First-principles data

Within LDA, ordered Si0.5Ge0.125Sn0.375 (space group No. 8) (+2.4% biaxial strain in the (001) plane) is found to have a density of states within about 0.2 eV of the Fermi energy of 0.051 states/eV per atom.
HfZrN2 (space group P-6m2) was studied in PBE (remark: doubtful), where its average electron speed at the Fermi level equals 4.721 10⁵ m/s.
Within PBEsol, tungsten dioxide (space group No. 136) (on the lattice of SnO2) is found to have a density of states within about 0.2 eV of the Fermi energy of 0.845 states/eV per atom.
CuIn2O6Sn (space group No. 187) (on the lattice of CdIn2SnO6) was studied in HSE06, where its theoretical energy gap equals 0.0 eV.
Within PBEsol, BiSb3Se2Te4 (space group Cm) is found to have an E_form of -0.2 eV/atom.
Within PET-MAD-S 1.6 (machine-learned potential), NbPZr (space group No. 62) (-2.4% biaxial strain in the (001) plane) is found to have a cell volume per atom of 17 Å^3/atom. When unstrained NbPZr (Pnma) is measured, the volume is 17.08 Å³/atom (diffraction).
Within PBE, ditantalum boride (space group No. 164) (on the lattice of Ta2C) is found to have a theoretical energy gap of 0.0 eV. When unstrained Ta2B (C16 (Al2Cu type), I4/mcm) is measured, the band gap is 0 eV (a metal, no gap).
Within PBE, Cs2Pb2Br3I3 (space group Pmmm) is found to have an E_form of -1.3 eV/atom.
rock-salt HfN (space group Fm-3m) was studied in PBE, where its cell volume per atom equals 12 Å^3/atom. In experiments on HfN (Fm-3m), the volume is 11.53 Å³/atom (diffraction).
Sn6V6Y (space group No. 191) was studied in PBE, where its E_form equals -0.2 eV/atom.
A sheet of Bi3AsSeSTe4 was studied in LDA (remark: doubtful), where its conduction band minimum below the vacuum level equals 4.6 eV.
Within rev-vdW-DF2, CuGeO2 (space group No. 129) is found to have a density of states within about 0.2 eV of the Fermi energy of 0.272 states/eV per atom.
Within r2SCAN, TiNbGe2 (space group Cmmm) (-1.5% biaxial strain in the (001) plane, other dimensions held) is found to have a density of states within about 0.2 eV of the Fermi energy of 0.462 states/eV per atom, an average electron speed at the Fermi level of 4.498 10⁵ m/s, a strain-induced change in total energy of 7.304 meV atom⁻¹ and a ⟨σ∥⟩ (tension positive) of -4.707 GPa.
Within revPBE, NbO8V2W (space group No. 10) is found to have a density of states within about 0.4 eV of the Fermi energy of 0.482 states/eV per atom, a spin polarization around the Fermi energy of 74.36 % and a largest local magnetic moment (spin contribution) of 1.666 μB.
CdCoO2 (space group Pmc21) (spins alternating (100) planes) was studied in r2SCAN (remark: doubtful: it includes the strain energy of another functional's geometry), where its total energy with respect to the ferromagnetically initialised solution equals -41.20 meV per Co atom.
zinc metasilicate (space group No. 155) (+2% biaxial strain in the (0001) plane, other dimensions held) was studied in PBE, where its nearest-neighbor distance averaged over all atoms equals 1.873 Å, its shortest Si–neighbor distance in the first coordination shell equals 1.821 Å and its maximum first-shell bond length around silicon equals 1.879 Å.